{"compound": "2H-SiGe", "method": "PBE", "atomic volume [A^3/atom]": 21.9}
{"compound": "monoclinic IrCoNi₂Si₄", "space_group": "Pm", "method": "PET-OMat-S (machine-learned potential)", "bulk modulus K [GPa]": 179}
{"compound": "GeSi3", "space_group": "P-4m2", "method": "SCAN", "computed direct band gap [eV]": 0.873}
{"compound": "rhombohedral Li₂TaNbO₆", "space_group": "R3", "system": "uniaxially strained by -0.8% along [112̄0]", "method": "PBEsol", "atomic volume [A^3/atom]": 10.5}
{"compound": "hcp Rh", "space_group": "P63/mmc", "system": "-0.5% uniaxial strain along [0001]", "method": "GFN1-xTB (tight binding)", "E_strain [meV per atom]": 0.221, "uniaxial tensile stress (negative in compression) [GPa]": -0.655}
{"compound": "delafossite CuInO2", "space_group": "R-3m", "system": "+0.75% biaxial strain in the (0001) plane", "method": "PET-OMAD-S (machine-learned potential)", "atomic volume [A^3/atom]": 13.8, "experiment": "unstrained CuInO2 (R-3m): volume = 13.60 Å³/atom (diffraction)"}
{"compound": "zinc-blende HgSe", "space_group": "F-43m", "method": "r2SCAN+SOC", "atomic volume [A^3/atom]": 29.5, "experiment": "volume = 27.98 Å³/atom (diffraction)"}
{"compound": "β-tin Ge", "method": "vdW-DF-cx", "lowest optical phonon frequency at Γ (imaginary shown as negative) [1/cm]": 52.83}
{"compound": "rhombohedral NaCu₃O₂", "space_group": "R3̄m", "method": "PBEsol", "remark": "doubtful", "⟨dNN⟩ (Na site, 2-fold coordination) [Å]": 2.200}
{"compound": "tetragonal KSn₂Br₅", "space_group": "I4/mcm", "method": "PET-OMat-S (machine-learned potential)", "formation energy per atom [eV atom⁻¹]": -1.17}
{"compound": "orthorhombic Ru₃Pt", "space_group": "Pmm2", "method": "vdW-DF2", "average DOS within approximately ±0.2 eV of the Fermi level [states/eV per atom]": 1.343, "mean Fermi speed [10⁵ m/s]": 3.205}
{"compound": "cubic PbZr₃O₄F₆", "space_group": "Fm3̄m", "system": "under 12 GPa", "method": "r²SCAN", "remark": "without LO-TO splitting", "highest-frequency Γ mode without LO–TO splitting [1/cm]": 703}
{"compound": "GaAlNP", "space_group": "Pmm2", "system": "-0.5% biaxial strain in the (010) plane", "method": "PBE", "atomic volume [A^3/atom]": 15.4}
{"compound": "tetragonal Ni₆InAs", "space_group": "P4/mmm", "method": "rSCAN", "computed E_gap [eV]": 0.00}
{"compound": "Nb4CP3", "space_group": "P3m1", "method": "r²SCAN", "computed E_gap [eV]": 0.00}
{"compound": "orthorhombic FeCoPtNi", "space_group": "Pmmm", "method": "PBE", "magnetic moment per atom [Bohr magnetons per atom]": 1.40, "experiment": "Fe0.25Co0.25Ni0.25Pt0.25 (alloy, Fm-3m): saturation moment per atom = 1.456 μB (50 K, isothermal magnetization curve)"}
{"compound": "trigonal CuAgInSn", "space_group": "P3m1", "method": "LDA", "atomic volume [A^3/atom]": 20.1}
{"compound": "orthorhombic KLaTi₂O₆", "space_group": "Amm2", "system": "uniaxially strained by -1% along [001]", "method": "PBE", "lowest optical phonon frequency at Γ (imaginary shown as negative) [1/cm]": 12.43, "average ε∞": 6.208, "static refractive index n(0) averaged over directions": 2.492}
{"compound": "trigonal GaAl₂BN₄", "space_group": "P3m1", "method": "LDA", "electron effective mass m* [mₑ]": 0.33}
{"compound": "hexagonal PrRu₃B₂", "space_group": "P6/mmm", "method": "PBEsol", "unit-cell parameter a [Å]": 5.477, "c lattice constant [Å]": 2.952, "mass density [g/cm^3]": 10.08, "avg. NN distance rNN [Å]": 2.295, "shortest bond length from Ru to its first coordination sphere [Å]": 2.163, "longest Ru–neighbour distance in the first coordination sphere [Å]": 2.163, "experiment": "a = 5.532, c = 3.015 Å (diffraction)"}
{"compound": "orthorhombic NaCaAsO₄", "space_group": "Pnma", "method": "PBEsol", "computed E_gap [eV]": 3.59}
{"compound": "tetragonal Zr₂CN", "space_group": "P4/mmm", "system": "P4/mmm-ordered, unlike-pair fraction 67%", "method": "LDA", "average DOS within approximately ±0.4 eV of the Fermi level [states/eV per atom]": 0.252}
{"compound": "orthorhombic Mg₃HgO₄", "space_group": "Cmmm", "system": "ε_biax = -2.25% in the (100) plane, all other strains zero", "method": "AM05", "computed E_gap [eV]": 0.85}
{"compound": "Co2NiSi6", "space_group": "P-3m1", "system": "-1% biaxial strain in the (0001) plane", "method": "PBEsol", "average DOS within approximately ±0.2 eV of the Fermi level [states/eV per atom]": 0.233, "mean in-plane normal stress in the tension-positive convention [GPa]": -3.585}
{"compound": "sphalerite-type ZnTe", "method": "PBE0", "computed direct band gap [eV]": 3.088, "experiment": "band gap = 2.26 eV"}
{"compound": "MoCl", "space_group": "R-3m", "method": "vdW-DF-C09", "average DOS within approximately ±0.2 eV of the Fermi level [states/eV per atom]": 1.034, "mean Fermi speed [10⁵ m/s]": 2.335}
{"compound": "CoN", "space_group": "F-43m", "method": "r²SCAN", "average DOS within approximately ±0.2 eV of the Fermi level [states/eV per atom]": 0.686, "mean Fermi speed [10⁵ m/s]": 5.254}
{"compound": "rhombohedral Sn₃HfO₈", "space_group": "R3̄", "method": "r²SCAN", "remark": "doubtful: it includes the strain energy of another functional's geometry", "formation energy per atom [eV atom⁻¹]": -2.29}
{"compound": "InAl₂GaSe₆", "system": "nanosheet, in-plane εxx = εyy = +2.4%", "method": "PBE", "remark": "doubtful", "electron effective mass m* [mₑ]": 0.20}
{"compound": "hexagonal Fe₇Al₂Ga₂", "space_group": "P6̄m2", "method": "PBE", "magnetic moment per atom [Bohr magnetons per atom]": 1.31}
{"compound": "trigonal AuAg₃In₄", "space_group": "P3m1", "method": "PBEsol", "atomic volume [A^3/atom]": 20.3}
{"compound": "tetragonal Hf₂ZrTiO₈", "space_group": "P4̄2m", "method": "PBEsol", "computed direct band gap [eV]": 3.407}